First-principles data

HSE06+BSE run on lutetium titanate in C2/m, -1.5% uniaxial deformation along [001] (remark: doubtful) finished: binding energy E_b of the lowest-energy direct exciton = 1.083 eV, E_X (lowest bright state) = 4.642 eV, refractive index at 589 nm including excitonic effects = 2.080
HSE06+BSE run on tetragonal yttrium niobate finished: binding energy E_b of the lowest-energy direct exciton = 0.952 eV, E_X (lowest bright state) = 4.897 eV, refractive index at 589 nm including excitonic effects = 2.202
HSE06+BSE run on RbMgAsCl₆ in P312 finished: binding energy E_b of the lowest-energy direct exciton = 1.179 eV, E_X (lowest bright state) = 3.381 eV, refractive index at 589 nm including excitonic effects = 2.047
G0W0+BSE run on cadmium titanate in R3c finished: binding energy E_b of the lowest-energy direct exciton = 0.471 eV, E_X (lowest bright state) = 3.936 eV, refractive index at 589 nm including excitonic effects = 2.396
HSE06+BSE run on sodium bismuth titanate in C2/m finished: binding energy E_b of the lowest-energy direct exciton = 0.696 eV, E_X (lowest bright state) = 3.509 eV, refractive index at 589 nm including excitonic effects = 2.200 [experiment: NaBiTi2O6 (alloy, R3c): refractive index 2.321 (film, transmission fringes)]
HSE06+BSE run on zinc iodide in P3̄m1, in the ZnAt₂ lattice finished: binding energy E_b of the lowest-energy direct exciton = 0.593 eV, refractive index at 589 nm including excitonic effects = 2.510
G0W0+BSE run on RbN3 in R-3m, on the lattice of KN3 finished: binding energy E_b of the lowest-energy direct exciton = 3.672 eV, E_X (lowest bright state) = 6.317 eV, refractive index at 589 nm including excitonic effects = 1.576
HSE06+BSE run on Ba₃Sb₂O₈ in R3̄m finished: binding energy E_b of the lowest-energy direct exciton = 0.954 eV, E_X (lowest bright state) = 4.012 eV, refractive index at 589 nm including excitonic effects = 1.941
G0W0+BSE run on PNO in Cc finished: binding energy E_b of the lowest-energy direct exciton = 1.688 eV, E_X (lowest bright state) = 6.850 eV, refractive index at 589 nm including excitonic effects = 1.773
HSE06+BSE run on ilmenite-type LiNbO3 in R-3, +1.5% shear strain between [1-100] and [11-20] finished: binding energy E_b of the lowest-energy direct exciton = 0.971 eV, E_X (lowest bright state) = 4.613 eV, refractive index at 589 nm including excitonic effects = 2.197 [experiment: unstrained LiNbO3 (R3c): refractive index 2.272 (single crystal, at 700 nm)]
HSE06+BSE run on bismuth indate in R3c finished: binding energy E_b of the lowest-energy direct exciton = 0.435 eV, E_X (lowest bright state) = 3.991 eV, refractive index at 589 nm including excitonic effects = 2.577
HSE06+BSE run on KH₂I in Pmmn finished: binding energy E_b of the lowest-energy direct exciton = 1.248 eV, E_X (lowest bright state) = 3.998 eV, refractive index at 589 nm including excitonic effects = 1.750
HSE06+BSE run on lithium peroxide in P4₂/mnm, +1.6% uniaxial deformation along [100] finished: binding energy E_b of the lowest-energy direct exciton = 3.838 eV, E_X (lowest bright state) = 4.934 eV
HSE06+BSE run on ordered NaTa₀.₅Nb₀.₅O₃ in Imm2 finished: binding energy E_b of the lowest-energy direct exciton = 0.420 eV, refractive index at 589 nm including excitonic effects = 2.280
HSE06+BSE run on K₃H₂F in I4/mmm finished: binding energy E_b of the lowest-energy direct exciton = 1.298 eV, E_X (lowest bright state) = 3.850 eV, refractive index at 589 nm including excitonic effects = 1.818
HSE06+BSE run on CsTlZrF₆ (cesium thallium zirconium fluoride) in P312 finished: binding energy E_b of the lowest-energy direct exciton = 1.811 eV, E_X (lowest bright state) = 4.654 eV, refractive index at 589 nm including excitonic effects = 1.658
HSE06+BSE run on Ba₂GaO₃Cl in P4/nmm finished: binding energy E_b of the lowest-energy direct exciton = 0.599 eV, refractive index at 589 nm including excitonic effects = 2.066
HSE06+BSE run on SbNS₂Cl₆ in Immm, at 0.5 GPa finished: binding energy E_b of the lowest-energy direct exciton = 1.990 eV
HSE06+BSE run on lutetium tantalate in Cmc2₁ (remark: doubtful) finished: binding energy E_b of the lowest-energy direct exciton = 0.613 eV, E_X (lowest bright state) = 4.949 eV, refractive index at 589 nm including excitonic effects = 2.196
HSE06+BSE run on strontium carbide-II in C2/c finished: binding energy E_b of the lowest-energy direct exciton = 0.714 eV, refractive index at 589 nm including excitonic effects = 2.010
HSE06+BSE run on KNa₂POS₃ in Cm finished: binding energy E_b of the lowest-energy direct exciton = 1.185 eV, refractive index at 589 nm including excitonic effects = 2.069
HSE06+BSE run on ordered Mg₀.₂₅Cd₀.₇₅F₂ in Immm finished: binding energy E_b of the lowest-energy direct exciton = 1.181 eV, refractive index at 589 nm including excitonic effects = 1.594
HSE06+BSE run on Fr₂KLuI₆ (francium potassium lutetium iodide) in Fm3̄m (remark: doubtful) finished: binding energy E_b of the lowest-energy direct exciton = 1.317 eV, E_X (lowest bright state) = 3.577 eV, refractive index at 589 nm including excitonic effects = 2.051
HSE06+BSE run on rock-salt CaO in Fm-3m, -2% biaxial strain in the (110) plane finished: binding energy E_b of the lowest-energy direct exciton = 0.465 eV, E_X (lowest bright state) = 5.053 eV, refractive index at 589 nm including excitonic effects = 2.026 [experiment: unstrained CaO (cubic, Fm-3m): refractive index 1.8396 (single crystal, at 589 nm, 298 K)]
G0W0+BSE run on Na2ScO6Cl in R-3 finished: binding energy E_b of the lowest-energy direct exciton = 0.823 eV, refractive index at 589 nm including excitonic effects = 1.923
G0W0+BSE run on w-boron nitride, -1.5% uniaxial deformation along [112̄0] finished: binding energy E_b of the lowest-energy direct exciton = 0.495 eV, refractive index at 589 nm including excitonic effects = 2.185 [experiment: unstrained BN (4-coordinated): refractive index 2.117 (at 589 nm); unstrained BN (hexagonal, P63/mmc): exciton binding energy 150 meV (approximate)]
HSE06+BSE run on potassium hexafluoroiodate in R3̄ finished: binding energy E_b of the lowest-energy direct exciton = 2.126 eV, E_X (lowest bright state) = 2.870 eV, refractive index at 589 nm including excitonic effects = 1.794
HSE06+BSE run on ordered Si₀.₅Ge₀.₅O₂ in C2/c finished: binding energy E_b of the lowest-energy direct exciton = 1.054 eV, refractive index at 589 nm including excitonic effects = 1.709
HSE06+BSE run on orthorhombic SiS2 in Ibam, -0.75% uniaxial strain along [010] finished: binding energy E_b of the lowest-energy direct exciton = 0.962 eV, refractive index at 589 nm including excitonic effects = 2.229
HSE06+BSE run on ordered CuGa₀.₅Al₀.₅O₂ in P3̄m1 finished: binding energy E_b of the lowest-energy direct exciton = 0.507 eV, refractive index at 589 nm including excitonic effects = 2.473
HSE06+BSE run on magnesium cyanamide in R3̄m finished: binding energy E_b of the lowest-energy direct exciton = 1.522 eV, refractive index at 589 nm including excitonic effects = 1.926
HSE06+BSE run on KScO₂ (potassium scandium oxide) in P4/nmm finished: binding energy E_b of the lowest-energy direct exciton = 1.213 eV, E_X (lowest bright state) = 3.933 eV, refractive index at 589 nm including excitonic effects = 1.880